Simulation summary

ordered HfGe<sub>0.25</sub>Si<sub>0.75</sub> in P2<sub>1</sub>/m, monoclinic was studied in r²SCAN, Reuss's bound at 300 K, where its r2SCAN-calculated K<sub>Reuss</sub> at 300 K equals 148.4 GPa.
ZrTi5N4 in C2/m was studied in r²SCAN, Reuss's bound at 300 K, where its r2SCAN-calculated K<sub>Reuss</sub> at 300 K equals 203.5 GPa.
Mg<sub>2</sub>ZrO<sub>4</sub> in C2/m, monoclinic was studied in r²SCAN, Reuss's bound at 300 K, where its r2SCAN-calculated K<sub>Reuss</sub> at 300 K equals 132.9 GPa.
Y<sub>4</sub>Ir<sub>3</sub>Ge in Pmm2, orthorhombic was studied in r²SCAN, Reuss's bound at 300 K, where its r2SCAN-calculated K<sub>Reuss</sub> at 300 K equals 97.6 GPa.
Within r²SCAN, Reuss's bound at 300 K, ErIrGe<sub>2</sub> in Immm, orthorhombic is found to have a r2SCAN-calculated K<sub>Reuss</sub> at 300 K of 132.6 GPa.
Within r²SCAN, Reuss's bound at 300 K, Cr2GaC in P63/mmc is found to have a r2SCAN-calculated K<sub>Reuss</sub> at 300 K of 136.2 GPa. When it is measured, the bulk modulus is 188 GPa (powder, synchrotron XRD in a diamond anvil cell to 50 GPa).
L12 yttrium trialuminide in Pm-3m, cubic was studied in r²SCAN, Reuss's bound at 300 K, where its r2SCAN-calculated K<sub>Reuss</sub> at 300 K equals 77.5 GPa.
La3PbC in Pm-3m was studied in r²SCAN, Reuss's bound at 300 K, where its r2SCAN-calculated K<sub>Reuss</sub> at 300 K equals 61.8 GPa.
Within r²SCAN, Reuss's bound at 300 K, chalcopyrite magnesium silicon arsenide in I-42d, tetragonal is found to have a r2SCAN-calculated K<sub>Reuss</sub> at 300 K of 63.5 GPa.
Within r²SCAN, Reuss's bound at 300 K, BaRh<sub>5</sub>P<sub>2</sub> in Immm, orthorhombic is found to have a r2SCAN-calculated K<sub>Reuss</sub> at 300 K of 134.4 GPa.
LiScSiO4 in Pnma was studied in r²SCAN, Reuss's bound at 300 K, where its r2SCAN-calculated K<sub>Reuss</sub> at 300 K equals 107.7 GPa. As measured, it has a bulk modulus of 118 GPa (olivine, single crystal, 300 K, isothermal, K' fixed at 4, high-pressure X-ray diffraction).
GeSi2O6 in C2 was studied in r²SCAN, Reuss's bound at 300 K, where its r2SCAN-calculated K<sub>Reuss</sub> at 300 K equals 40.0 GPa.
Ni7Ir3 in C2/m was studied in r²SCAN, Reuss's bound at 300 K, where its r2SCAN-calculated K<sub>Reuss</sub> at 300 K equals 233.4 GPa.
Within r²SCAN, Reuss's bound at 300 K, Ti<sub>2</sub>MoCu in Fm-3m, cubic is found to have a r2SCAN-calculated K<sub>Reuss</sub> at 300 K of 160.0 GPa.
Within r²SCAN, Reuss's bound at 300 K, B2 FeCo in Pm-3m, cubic is found to have a r2SCAN-calculated K<sub>Reuss</sub> at 300 K of 193.0 GPa. When it is measured, the bulk modulus is 188 GPa (300 K).
Within r²SCAN+rVV10, Reuss's bound at 300 K, Zr<sub>3</sub>Ag<sub>4</sub>Zn<sub>2</sub> in Cccm, orthorhombic is found to have a r2SCAN-calculated K<sub>Reuss</sub> at 300 K of 111.4 GPa.
Within r²SCAN, Reuss's bound at 300 K, EuGaSn in P6<sub>3</sub>/mmc, hexagonal is found to have a r2SCAN-calculated K<sub>Reuss</sub> at 300 K of 42.2 GPa.
MnPt7 in Fm-3m was studied in r²SCAN, Reuss's bound at 300 K, where its r2SCAN-calculated K<sub>Reuss</sub> at 300 K equals 237.1 GPa.
ordered Mg<sub>0.2</sub>Zn<sub>0.8</sub>S in P3m1, trigonal was studied in r²SCAN, Reuss's bound at 300 K, where its r2SCAN-calculated K<sub>Reuss</sub> at 300 K equals 71.7 GPa.
Within r²SCAN, Reuss's bound at 300 K, Mg<sub>2</sub>Co<sub>5</sub>B<sub>4</sub> in Fmmm, orthorhombic is found to have a r2SCAN-calculated K<sub>Reuss</sub> at 300 K of 173.5 GPa.
Within r²SCAN, Reuss's bound at 300 K, Sc<sub>4</sub>Ir<sub>2</sub>Pd in R-3m, rhombohedral is found to have a r2SCAN-calculated K<sub>Reuss</sub> at 300 K of 123.2 GPa.
Within r²SCAN, Reuss's bound at 300 K, spinel ZnFeCrO<sub>4</sub> in Imma, orthorhombic is found to have a r2SCAN-calculated K<sub>Reuss</sub> at 300 K of 185.3 GPa.
CaRh<sub>2</sub>O<sub>4</sub> in Pnma, orthorhombic was studied in r²SCAN, Reuss's bound at 300 K, where its r2SCAN-calculated K<sub>Reuss</sub> at 300 K equals 192.9 GPa.
Within r²SCAN, Reuss's bound at 300 K, Gd<sub>3</sub>GaO<sub>6</sub> in Cmc2<sub>1</sub>, orthorhombic is found to have a r2SCAN-calculated K<sub>Reuss</sub> at 300 K of 138.3 GPa.
rock-salt YN in Fm-3m was studied in r²SCAN, Reuss's bound at 300 K, where its r2SCAN-calculated K<sub>Reuss</sub> at 300 K equals 163.7 GPa.
Within r²SCAN, Reuss's bound at 300 K, SrRh<sub>6</sub>B<sub>4</sub> in P6/mmm, hexagonal is found to have a r2SCAN-calculated K<sub>Reuss</sub> at 300 K of 182.9 GPa.
Within r²SCAN, Reuss's bound at 300 K, ZnSnAsP in I2<sub>1</sub>2<sub>1</sub>2<sub>1</sub>, orthorhombic is found to have a r2SCAN-calculated K<sub>Reuss</sub> at 300 K of 65.8 GPa.
Within r²SCAN, Reuss's bound at 300 K, Mn2Fe3Al4 in I4/mmm is found to have a r2SCAN-calculated K<sub>Reuss</sub> at 300 K of 113.2 GPa.
Fe<sub>3</sub>GaSn<sub>2</sub> in P6/mmm, hexagonal was studied in r²SCAN, Reuss's bound at 300 K, where its r2SCAN-calculated K<sub>Reuss</sub> at 300 K equals 100.0 GPa.
Within r²SCAN, Reuss's bound at 300 K, MnCr2S4 in C2/m is found to have a r2SCAN-calculated K<sub>Reuss</sub> at 300 K of 67.3 GPa.
V<sub>2</sub>OF<sub>5</sub> in P1, triclinic was studied in r²SCAN, Reuss's bound at 300 K, where its r2SCAN-calculated K<sub>Reuss</sub> at 300 K equals 23.0 GPa.
Ta<sub>2</sub>Co<sub>6</sub>B in Fm-3m, cubic was studied in r²SCAN, Reuss's bound at 300 K, where its r2SCAN-calculated K<sub>Reuss</sub> at 300 K equals 222.7 GPa.